Computed values

PBE run on zincblende AlP (space group #216), ε_biax = +0.8% in the (001) plane finished: density = 2.281 g/cc, mean nearest-neighbor separation = 2.393 Å, minimum first-shell distance around Al = 2.393 Å, distance from aluminum to the furthest atom in its first coordination sphere = 2.393 Å, out-of-plane strain ε⊥ for the (001) orientation = -0.789 %; vs measured: unstrained AlP (zincblende, F-43m): density = 2.401 g/cm³
rev-vdW-DF2 run on CoAuAs₄ (space group #12) finished: density = 8.436 g/cc, mean nearest-neighbor separation = 2.547 Å, lattice parameter a = 11.61 Å, lattice constant b = 2.790 Å, length of lattice vector c = 7.110 Å, lattice parameter β (conventional cell) = 108.2 °
LDA run on CoIrGeSi (space group #31) finished: density = 10.99 g/cc, mean nearest-neighbor separation = 2.332 Å, lattice parameter a = 3.206 Å, lattice constant b = 5.405 Å, length of lattice vector c = 6.136 Å, average Ir-site bond length (10 nearest neighbors) = 2.598 Å
rev-vdW-DF2 run on PbGeSSe (space group #6) finished: density = 6.364 g/cc, mean nearest-neighbor separation = 2.735 Å, lattice parameter a = 4.314 Å, lattice constant b = 4.072 Å, length of lattice vector c = 11.64 Å, lattice parameter β (conventional cell) = 94.25 °
PBE run on ordered Ga₀.₇₅Al₀.₂₅Sb (space group #156) finished: density = 4.991 g/cc, mean nearest-neighbor separation = 2.690 Å, lattice parameter a = 4.386 Å, length of lattice vector c = 14.44 Å, average Sb-site bond length (4 nearest neighbors) = 2.693 Å
PBEsol run on TaTiCN (space group R3m) finished: density = 10.34 g/cc, mean nearest-neighbor separation = 2.150 Å, lattice parameter a = 3.067 Å, length of lattice vector c = 15.07 Å, average Ti-site bond length (6 nearest neighbors) = 2.156 Å
PBEsol run on B1 SiC, ε_biax = +2% in the (001) plane finished: density = 3.949 g/cc, mean nearest-neighbor separation = 1.989 Å, minimum first-shell distance around C = 1.989 Å, distance from carbon to the furthest atom in its first coordination sphere = 2.059 Å, out-of-plane strain ε⊥ for the (001) orientation = -1.477 %; vs measured: unstrained SiC (phase not stated): density = 3.22 g/cm³ (whisker)
PBE run on A-site-ordered spinel CuGaCr₄S₈ finished: density = 3.999 g/cc, mean nearest-neighbor separation = 2.334 Å, lattice parameter a = 9.976 Å, average Ga-site bond length (4 nearest neighbors) = 2.330 Å; vs measured: a = 9.907 Å (cubic breathing pyrochlore (A-site ordered spinel), 35 K, powder XRD)
r2SCAN run on SnCdS₂ (space group #123) finished: density = 5.499 g/cc, mean nearest-neighbor separation = 2.811 Å, lattice parameter a = 3.982 Å, length of lattice vector c = 5.622 Å, average Cd-site bond length (6 nearest neighbors) = 2.814 Å
LDA run on CsCu₄Se₃ (space group #123) finished: density = 6.654 g/cc, mean nearest-neighbor separation = 2.534 Å, lattice parameter a = 3.933 Å, length of lattice vector c = 10.07 Å, average Cu-site bond length (8 nearest neighbors) = 2.608 Å; vs measured: a = 4.09, c = 10.07 Å
r2SCAN run on TaGe (space group P63/mmc) finished: density = 9.661 g/cc, mean nearest-neighbor separation = 2.543 Å, lattice parameter a = 4.449 Å, length of lattice vector c = 5.085 Å, average Ta-site bond length (4 nearest neighbors) = 2.556 Å
PBEsol run on hcp Co (space group #194) finished: density = 9.477 g/cc, mean nearest-neighbor separation = 2.436 Å, lattice parameter a = 2.453 Å, length of lattice vector c = 3.963 Å, average Co-site bond length (12 nearest neighbors) = 2.444 Å; vs measured: density = 8.9 g/cm³ (α, hcp, 293 K), a = 2.507, c = 4.069 Å (ε (hexagonal))
PBE run on Ca₂TlTaO₆ (space group #123) finished: density = 6.466 g/cc, mean nearest-neighbor separation = 2.164 Å, lattice parameter a = 4.131 Å, length of lattice vector c = 8.449 Å, average Tl-site bond length (6 nearest neighbors) = 2.142 Å
PBEsol run on cubic CsPbF₃, under uniaxial strain of -1.5% in the [001] direction finished: density = 6.004 g/cc, mean nearest-neighbor separation = 2.585 Å, minimum first-shell distance around Pb = 2.366 Å, distance from lead to the furthest atom in its first coordination sphere = 2.409 Å, mean transverse normal strain = 0.278 %; vs measured: unstrained CsPbF3 (Pm-3m): density = 6 g/cm³
PBEsol run on TaTiN₂ (space group #174) finished: density = 9.963 g/cc, mean nearest-neighbor separation = 2.053 Å, lattice parameter a = 5.112 Å, length of lattice vector c = 5.674 Å, average Ti-site bond length (6 nearest neighbors) = 2.112 Å
rVV10 run on SnMoTe₄ (space group #187) finished: density = 6.795 g/cc, mean nearest-neighbor separation = 2.965 Å, lattice parameter a = 3.677 Å, length of lattice vector c = 15.13 Å, average Te-site bond length (3 nearest neighbors) = 2.965 Å
PBEsol run on FeCoPdCu (space group Pmmm) finished: density = 9.787 g/cc, mean nearest-neighbor separation = 2.519 Å, lattice parameter a = 3.493 Å, lattice constant b = 3.629 Å, length of lattice vector c = 3.811 Å, average Cu-site bond length (12 nearest neighbors) = 2.578 Å
r2SCAN run on TaN (space group P63mc) finished: density = 12.50 g/cc, mean nearest-neighbor separation = 1.963 Å, lattice parameter a = 3.135 Å, length of lattice vector c = 6.086 Å, average Ta-site bond length (4 nearest neighbors) = 2.071 Å; vs measured: TaN (ε, hexagonal B35): density = 14.3 g/cm³
PBE+D3(BJ) run on TiSnTe4 (space group P-3m1) finished: density = 6.710 g/cc, mean nearest-neighbor separation = 2.864 Å, lattice parameter a = 3.890 Å, length of lattice vector c = 25.57 Å, average Ti-site bond length (6 nearest neighbors) = 2.784 Å
PBE run on CsKNO₈Br (space group #119) finished: density = 2.937 g/cc, mean nearest-neighbor separation = 1.773 Å, lattice parameter a = 5.600 Å, length of lattice vector c = 14.20 Å, average Br-site bond length (4 nearest neighbors) = 1.650 Å
PBEsol run on LiAlO2 (space group Pna21) finished: density = 2.704 g/cc, mean nearest-neighbor separation = 1.820 Å, lattice parameter a = 5.274 Å, lattice constant b = 6.280 Å, length of lattice vector c = 4.889 Å, average Al-site bond length (4 nearest neighbors) = 1.773 Å; vs measured: density = 2.685 g/cm³ (β, orthorhombic), a = 5.28, b = 6.3, c = 4.9 Å (on the paper's own axes)
PBEsol run on CdCo₃O₄ (space group #221) (remark: not the ground state) finished: density = 7.119 g/cc, mean nearest-neighbor separation = 2.176 Å, lattice parameter a = 4.351 Å, average Co-site bond length (6 nearest neighbors) = 2.176 Å
PBEsol run on Sr₂ScNbO₆ (space group #123) finished: density = 5.155 g/cc, mean nearest-neighbor separation = 2.127 Å, lattice parameter a = 4.032 Å, length of lattice vector c = 8.108 Å, average Nb-site bond length (6 nearest neighbors) = 1.987 Å
PBE run on rocksalt YAs (space group #225) finished: density = 5.500 g/cc, mean nearest-neighbor separation = 2.913 Å, lattice parameter a = 5.827 Å, average Y-site bond length (6 nearest neighbors) = 2.913 Å; vs measured: density = 5.59 g/cm³ (cubic), a = 5.786 Å (NaCl type)
rev-vdW-DF2 run on GeBiSbS4 (space group Cm) finished: density = 5.268 g/cc, mean nearest-neighbor separation = 2.646 Å, lattice parameter a = 25.35 Å, lattice constant b = 3.911 Å, length of lattice vector c = 6.786 Å, lattice parameter β (conventional cell) = 95.03 °
r2SCAN run on Ca2H3AsO6 (space group P-62m) finished: density = 3.240 g/cc, mean nearest-neighbor separation = 1.444 Å, lattice parameter a = 6.599 Å, length of lattice vector c = 3.453 Å
PBE run on BAlN₂ (space group #115) finished: density = 3.336 g/cc, mean nearest-neighbor separation = 1.702 Å, lattice parameter a = 2.812 Å, length of lattice vector c = 4.142 Å, average B-site bond length (4 nearest neighbors) = 1.653 Å
PBEsol run on Tl₂SnF₆ (space group #164) finished: density = 7.102 g/cc, mean nearest-neighbor separation = 2.185 Å, lattice parameter a = 6.010 Å, length of lattice vector c = 4.794 Å, average Tl-site bond length (12 nearest neighbors) = 3.017 Å; vs measured: a = 6.09, c = 4.878 Å (powder X-ray diffraction)
PBE run on zinc-blende VN (space group F-43m) (remark: not the ground state) finished: density = 4.925 g/cc, mean nearest-neighbor separation = 1.923 Å, lattice parameter a = 4.441 Å, shortest V–X distance (X any atom) = 1.923 Å; vs measured: VN (face-centred cubic, Fm-3m): density = 6.13 g/cm³
PBE+D3(BJ) run on Al₂NAs (space group #156) finished: density = 4.236 g/cc, mean nearest-neighbor separation = 2.236 Å, lattice parameter a = 3.041 Å, length of lattice vector c = 13.99 Å, avg. 1NN shell distance (As site) = 2.652 Å
PBEsol run on ScInGa₂O₆ (space group #146), R3 ordered phase, 46% dissimilar pairs finished: density = 5.983 g/cc, mean nearest-neighbor separation = 1.996 Å, lattice parameter a = 5.215 Å, length of lattice vector c = 27.94 Å
PBE run on BaSrZrPbO₆ (space group #47) finished: density = 6.695 g/cc, mean nearest-neighbor separation = 2.277 Å, lattice parameter a = 4.264 Å, lattice constant b = 5.987 Å, length of lattice vector c = 6.018 Å, average Pb-site bond length (6 nearest neighbors) = 2.155 Å